- Sb2SSeTe [#160]: optB88-vdW theoretical electronic band gap 0.34 eV
- MgPbCSe [R3m]: r2SCAN+D3(BJ) theoretical electronic band gap 0.00 eV
- 8H-zinc sulfide: HSE03 theoretical electronic band gap 3.05 eV; vs observed: band gap 3.83 eV (8H)
- SnGeO4 [#30], -3% equibiaxial strain in (001): rev-vdW-DF2 theoretical electronic band gap 1.67 eV
- NbSiO4 [#3]: LDA theoretical electronic band gap 0.00 eV
- In2SbBi [#99], -1.2% equibiaxial strain in (110): revTPSS theoretical electronic band gap 0.00 eV
- Fe3AlO6 [R3], -0.8% uniaxial strain along [0001]: PBE theoretical electronic band gap 0.53 eV
- lithium metatitanate [#15]: HSE06 theoretical electronic band gap 4.00 eV
- MgV2O4 [#74]: PBE theoretical electronic band gap 0.00 eV
- Mn2STe [#187]: LDA theoretical electronic band gap 0.00 eV
- wurtzite GaN [P63mc], -1.5% uniaxial strain along [0001]: GW (G₀W₀@PBE) theoretical electronic band gap 3.16 eV; vs observed: unstrained GaN (P63mc): band gap 3.39 eV (bulk)
- SbBN2 [#35]: optB88-vdW theoretical electronic band gap 0.00 eV
- Pb4SnSe5 [#166], constrained to the Pb4SnS5 lattice: r2SCAN theoretical electronic band gap 0.00 eV
- CdZnSSe [#25], +1.6% equibiaxial strain in (001): HSE06@PBE theoretical electronic band gap 1.77 eV; vs observed: Cd0.5Zn0.5S0.5Se0.5 (wurtzite, P63mc): band gap 2.45 eV (film, 300 K, optical transmission)
- magnesium oxide, freestanding sheet: HSEsol theoretical electronic band gap 4.36 eV
- SiGe [#156]: PBEsol theoretical electronic band gap 0.29 eV; vs observed: Si0.5Ge0.5 (alloy, amorphous): optical gap 1.45 eV (film, hydrogenated a-Si,Ge:H, about 50 at.% Ge, glow discharge, Tauc plot)
- gamma-silver iodide, relaxed from I-4m2: r2SCAN theoretical electronic band gap 1.76 eV; vs observed: band gap 2.8 eV (zincblende)
- NaNb4O5F [P4/mmm]: SCAN theoretical electronic band gap 0.00 eV
- NiSi [Pmmn], -2.4% uniaxial strain along [010]: PBE theoretical electronic band gap 0.00 eV; vs observed: unstrained NiSi (Pnma): band gap 0 eV (metallic, no gap)
- ScGe2SbS5 [#156]: LDA theoretical electronic band gap 0.74 eV
- ZrSi2O6 [#5]: r2SCANh theoretical electronic band gap 6.68 eV
- HfNbO4 [#7]: LDA theoretical electronic band gap 0.00 eV
- Al2PAs [P3m1]: GW (G₀W₀@LDA) theoretical electronic band gap 2.23 eV
- ScSb3Se2Te4, freestanding sheet, +4.8% in-plane uniaxial strain perpendicular to the shortest lattice vector: HSE06 theoretical electronic band gap 1.15 eV
- Hf2TiSe6 [#164]: PBEsol theoretical electronic band gap 0.00 eV
- beta-GaAlO3 [#12]: PBE0@PBE theoretical electronic band gap 5.59 eV; vs observed: GaAlO3 (alloy, R-3c): band gap 6.45 eV (film, XPS energy-loss onset)
- MgB2C2 [#164]: GW (G₀W₀@PBEsol) theoretical electronic band gap 2.75 eV
- TiSe2O6 [P21/c], -0.8% biaxial strain in the (001) plane: PBE0 theoretical electronic band gap 4.67 eV
- Fe3Ni5Zn2 [#123], +1.5% biaxial strain in (001), no Poisson relaxation: PBE theoretical electronic band gap 0.00 eV
- auricupride (AuCu3), at 8 gigapascals: PBE theoretical electronic band gap 0.00 eV; vs observed: AuCu3 (Pm-3m) at ambient pressure: band gap 0 eV (a metal, no gap)
- Ag4AuCuSn2 [#38], constrained to the Ni4AuCuSn2 lattice: LDA (remark: doubtful: it relaxed to a cell whose proportions differ from the given one's by over 8%) theoretical electronic band gap 0.00 eV
- SrPbO3 [Pm-3m]: HSE06 theoretical electronic band gap 0.00 eV; vs observed: SrPbO3 (Pnma): band gap 1.76 eV (optical)